When the (0001) AgAlP2S6 surface in P-31c is calculated with r²SCAN+rVV10, the ionisation energy is 6.07 eV.
We ran r2SCAN meta-GGA on the (101) Sc2Fe2RuAl surface in Cmcm and found that its surface formation energy is 1.92 J/m².
When YNiGa2 in Cmcm is calculated with r2SCAN meta-GGA, the calculated density is 6.96 g/cm³, the decomposition energy (negative if stable) is 14 meV/atom, the E_coh is 4.31 eV atom⁻¹ and the density of states at the Fermi energy is 0.36 per eV per atom.
We ran r²SCAN+rVV10 on CrTi4O11 in P21/m and found that its magnetization M is 0.00 μB per atom.
When silver indium tungstate in P2/c is calculated with HSE06 hybrid DFT, the theoretical band gap Eg is 3.85 eV. In experiments on AgInW2O8 (P2/c), the band gap is 3.12 eV (nanostructure, UV-vis diffuse reflectance).
We ran HSE06 hybrid DFT on RbNaGe2O5 in P2_1 and found that its magnetization M is 0.00 μB per atom.
When MgSeO3·3H2O in P2_13 is calculated with HSE06 hybrid DFT, the theoretical band gap Eg is 6.59 eV.
We ran r2SCAN meta-GGA on Fe2AlSi in Fm-3m and found that its calculated density is 6.48 g/cm³, its decomposition energy (negative if stable) is 33 meV/atom, its E_coh is 4.64 eV atom⁻¹ and its density of states at the Fermi energy is 0.63 per eV per atom.
When Co2RuAl3 in P-3m1 is calculated with r2SCAN meta-GGA, the Fermi velocity (RMS average) is 6.87 10⁵ m/s, the plasma frequency ωp along a is 5.22 eV, the unscreened plasma frequency along b is 5.22 eV and the plasma frequency ωp along c is 4.78 eV.
When Ca2Be2As2S in R-3m is calculated with HSE06 hybrid DFT, the theoretical min. direct gap is 2.71 eV.
When K15Ga7Al8O28(NH2)F3 in P1 is calculated with HSE06 hybrid DFT, the theoretical band gap Eg is 4.80 eV.
We ran r2SCAN meta-GGA on MgPdAu6 in I4/mmm and found that its magnetization M is 0.00 μB per atom.
We ran r²SCAN+rVV10 on the (210) surface of Ba2Ga in Pnma and found that its surface formation energy is 0.53 J/m².
When LiBiS2 in R-3m is calculated with DD-RSH-CAM with spin-orbit coupling, the offset of the lowest direct gap above the band gap calculated with DD-RSH-CAM is 0.00 eV.
We ran r2SCAN meta-GGA on Zr21Si6C6N22 in R-3m and found that its calculated density is 6.36 g/cm³, its decomposition energy (negative if stable) is 39 meV/atom, its E_coh is 6.99 eV atom⁻¹ and its density of states at the Fermi energy is 0.08 per eV per atom.
We ran HSE06 hybrid DFT on NiHf3S6 in C2/m and found that its theoretical min. direct gap is 1.58 eV and its theoretical band gap with SOC is 0.92 eV.
We ran r²SCAN+U on the (110) orthorhombic tungsten dioxide surface and found that its surface formation energy is 1.67 J/m².
We ran HSE06 hybrid DFT on Mg3AsN in P6_3/mmc and found that its theoretical band gap Eg is 0.34 eV.
When Li10ZnGeSi4Te4Se12 in C2 is calculated with r²SCAN+rVV10, the magnetization M is 0.00 μB per atom.
We ran r2SCAN meta-GGA on Cs2SmYS4 in Pmma and found that its volume is 29.8 A^3/atom.
We ran DFT (PBEsol) on Hf6Zr8Pd7 in I4/mmm and found that its magnetization M is 0.00 μB per atom.
When the (101) Ca2BeSb2 surface in I-42d is calculated with r2SCAN meta-GGA, the surface formation energy is 0.71 J/m².
When Y2MgHfS6 in P2_1/c is calculated with r2SCAN meta-GGA, the bulk elastic modulus is 78 GPa.
When ZrTi35N42 in P1 is calculated with r2SCAN meta-GGA, the E_form is -1.79 eV atom⁻¹.
We ran r2SCAN meta-GGA on AgNiAlCl6 in R3 (remark: the magnetic order is undecided) and found that its maximum local magnetic moment is 1.61 μ_B, its magnetic polarization J is 0.11 T and its min(E_non-FM) − EFM is 0.0 meV per magnetic atom.
We ran r²SCAN+U on Ti2WO6 in P-31m and found that its E_form is -2.81 eV atom⁻¹.
We ran r²SCAN+rVV10 on Na9Ba10AgTe10F10 in P-4 and found that its E_form is -2.50 eV atom⁻¹.
When the (0001) Fe2Co surface in P-3m1 is calculated with r2SCAN meta-GGA, the surface formation energy is 2.84 J/m².
We ran derived from HSE06, and from the study of self-trapping (r²SCAN, with the carrier's self-interaction removed), with any spin-orbit correction on Cs2InAlO4 in I-4 and found that its theoretical separation of the self-trapped hole level from the CBM (any SOC correction included in the gap) is 2.92 eV.
When HfVO3 in R-3 is calculated with r²SCAN+U, the theoretical min. direct gap is 2.46 eV.
When the (001) CaCu2O3 surface in Pmmn is calculated with r²SCAN+U+rVV10, the ionisation energy is 2.30 eV.
We ran HSE06 hybrid DFT on KTl2In3Se6 in C2/m and found that its theoretical band gap Eg is 1.11 eV.